Calculated properties

Q: What does r2SCAN+D3(BJ) give for C14H10N4O4 (P-1) (at 0.5 GPa)?
A: The theoretical Eg (direct) is 2.833 eV.

Task: estimate the hybrid DFT (HSE06) result for Ti2Mo5 (R-3m).
Answer: electronic density of states near the Fermi level (within about 0.2 eV) 0.618 states/eV per atom

Q: What does DFT (r2SCAN) give for Na2AuGaF6 (C2/m) (-1% biaxial strain parallel to (100))?
A: The V/N is 13.8 Å3/atom.

Q: What does SCAN+rVV10 give for Sb3S4 (C2/m)?
A: The electronic density of states near the Fermi level (within about 0.2 eV) is 0.194 states/eV per atom.

Task: estimate the DFT (LDA) result for Mg2HfPb (P4/mmm) (+2.25% shear deformation between [100] and [001]).
Answer: electronic density of states near the Fermi level (within about 0.2 eV) 0.436 states/eV per atom, average Fermi velocity 6.030 10⁵ m/s, E_strain 1.782 meV atom⁻¹ and shear stress τ 1.196 GPa

Q: What does DFT (LDA) give for Mg2SnO4 (Cmc2_1) (remark: doubtful: it includes the strain energy of another functional's geometry)?
A: The E_form is -2.61 eV/atom.

Task: estimate the DFT (LDA) result for Ca3SiO (Pm-3m).
Answer: V/N 19.6 Å3/atom
Experimentally, Ca3SiO (Pnma) has a volume of 20.98 Å³/atom (diffraction).

Task: estimate the DFT (r2SCAN) result for LiAgPbSe2 (P2/c).
Answer: orientationally averaged effective hole mass (harmonic average) 0.573 m₀